| compound | symmetry | system | functional | remark | result | lab value |
|---|---|---|---|---|---|---|
| Sc2RuNi | P4/mmm | - | BEEF-vdW | - | E$_{form}$ -0.60 eV per atom | - |
| Al2S2Te | I41md | - | DFT-LDA | - | mean atomic volume 24.0 Å^3/atom | - |
| monoclinic Ni-Ag-Cu compound NiAg$_{2}$Cu$_{3}$ | P2/m | - | r2SCAN+rVV10 | - | mean density of states in a window of roughly ±0.2 eV centred on E$_{F}$ 0.402 states/eV per atom | - |
| monoclinic ordered Mg$_{0.25}$Cd$_{0.75}$S$_{0.5}$Te$_{0.5}$ | Pm | with the lattice vectors of MgZn$_{3}$S$_{2}$Te$_{2}$ | HSE06 hybrid DFT | - | calculated minimum direct energy gap 1.894 eV | - |
| fluorite-type AuIn$_{2}$ | - | +1.6% [111] uniaxial strain | PET-OMAD-S (machine-learned potential) | - | mean atomic volume 23.4 Å^3/atom | unstrained AuIn2 (Fm-3m): volume = 22.91 Å³/atom (diffraction) |
| rhombohedral calcium tantalum nitride (CaTaN$_{2}$) | R$\bar{3}$m | - | HSE06 hybrid DFT | - | mean density of states in a window of roughly ±0.2 eV centred on E$_{F}$ 0.257 states/eV per atom; ⟨v$_{F}$⟩ 7.162 10⁵ m/s; Voigt–Reuss–Hill shear modulus 162.8 GPa; E$_{Hill}$ 390.8 GPa; elastic constant C$_{11}$ 452.6 GPa; elastic constant C$_{12}$ 102.7 GPa | - |
| La3Zn2 | I4/mmm | - | r2SCAN meta-GGA | - | bulk elastic modulus 34 GPa | - |
| WAl | I41/amd | - | r2SCAN+D3(BJ)-ATM | doubtful | E$_{form}$ -0.07 eV per atom | - |
| cubic ordered Ba$_{0.25}$Sr$_{0.75}$O | Pm$\bar{3}$m | (001) biaxial strain, ε$_{∥}$ = +2%, ε$_{⊥}$ = 0 | DFT (PBEsol) | without LO-TO splitting | top zone-centre optical mode 293 cm^-1 | - |
| rhombohedral W-Ta compound W$_{3}$Ta | R$\bar{3}$m | - | revTPSS | - | mean density of states in a window of roughly ±0.4 eV centred on E$_{F}$ 0.400 states/eV per atom | - |
| tetragonal Rh-Cu-In compound RhCu$_{2}$In | I$\bar{4}$m2 | - | HSE06 hybrid DFT | - | mean density of states in a window of roughly ±0.2 eV centred on E$_{F}$ 0.253 states/eV per atom; ⟨v$_{F}$⟩ 10.02 10⁵ m/s | - |
| tetragonal lanthanum osmium silicide (LaOsSi$_{3}$) | I4mm | -3% (001) biaxial strain | HSE06 hybrid DFT | - | min. optical phonon freq. at Γ (imag. as negative) 133.5 cm^-1 | - |
| Zr3N4 | R-3m | - | DFT (PBEsol) | - | mean atomic volume 12.0 Å^3/atom | Zr3N4 (I-43d): volume = 10.94 Å³/atom (diffraction) |
| tetragonal gadolinium tin nitride (GdSnN) | P4/nmm | - | r2SCAN meta-GGA | - | magnetic moment 2.18 Bohr magnetons per atom | - |
| cubic scandium titanium nitride (ScTi$_{3}$N$_{4}$) | Pm$\bar{3}$m | with the lattice vectors of ScHf$_{3}$N$_{4}$ | r2SCAN meta-GGA | - | mean density of states in a window of roughly ±0.2 eV centred on E$_{F}$ 0.503 states/eV per atom | - |
| rhombohedral W-Ni-Al compound W$_{2}$NiAl$_{3}$ | R$\bar{3}$m | - | EAM (force field) | doubtful: it relaxed to a cell whose proportions differ from the given one's by over 8% | elastic constant C$_{44}$ 59.28 GPa; ν$_{H}$ 0.348; longitudinal sound velocity v$_{l}$ (polycrystalline) 5.274 km/s; polycrystalline transverse sound velocity 2.543 km/s; θ$_{D}$ from elastic constants 343.1 K | - |
| MoSi2-type Ti$_{2}$Pd | I4/mmm | +1.5% (110) biaxial strain | PET-MAD-S 1.6 (machine-learned potential) | - | mean atomic volume 16.2 Å^3/atom | unstrained Ti2Pd (I4/mmm): volume = 16.00 Å³/atom (diffraction) |
| rhombohedral potassium lithium phosphide (K$_{2}$LiP) | R3m | - | DFT (PBEsol) | - | elastic constant C$_{11}$ 42.52 GPa; elastic constant C$_{13}$ 6.46 GPa; elastic constant C$_{33}$ 4.49 GPa | - |
| rhombohedral Ru-Ag compound RuAg$_{4}$ | R$\bar{3}$m | - | r2SCAN meta-GGA | - | E$_{form}$ 0.24 eV per atom | - |
| tetragonal cobalt silicide (Co$_{4}$Si) | I4/m | -1% [001] uniaxial strain | BEEF-vdW | - | mean density of states in a window of roughly ±0.2 eV centred on E$_{F}$ 1.306 states/eV per atom; spin polarisation of the electronic states near the Fermi level -61.51 %; maximum local spin moment 1.241 μ_B | - |
| NaMoTl2F6 | Fm-3m | - | HISS | - | maximum local spin moment 2.013 μ_B | - |
| orthorhombic magnesium zirconium titanium oxide (MgZrTiO$_{5}$) | Cmc2$_{1}$ | - | DFT (PBEsol) | without LO-TO splitting | top zone-centre optical mode 742 cm^-1 | - |
| orthorhombic ordered Cd$_{0.5}$Hg$_{0.25}$Zn$_{0.25}$Se | Amm2 | - | DFT (PBEsol) | - | min. optical phonon freq. at Γ (imag. as negative) 20.61 cm^-1; mean phonon thermal conductivity κ$_{ph}$ at a temperature of 300 K 1.739 W/(m·K); average lattice thermal conductivity of the isotopically pure crystal at room temperature 1.754 W/(m·K) | - |
| rhombohedral lithium tantalum oxide (Li$_{7}$TaO$_{6}$) | R3 | +2.4% [0001] uniaxial strain | r2SCAN meta-GGA | - | unit-cell parameter a 5.481 Å; c-axis lattice parameter 14.93 Å; density ρ 4.177 g/cc; avg. NN distance r$_{NN}$ 1.917 Å; shortest O–neighbor distance in the first coordination shell 1.856 Å; longest O–X distance (X = first-shell neighbor) 2.076 Å | - |